DFT results

| formula | space group | method | volume [Å³/atom] | expt. |
|---|---|---|---|---|
| zirconium platinum germanide ZrPtGe | P63mc | r2SCAN+SOC | 18 | ZrPtGe (Pnma): volume = 16.91 Å³/atom (295 K, diffraction) |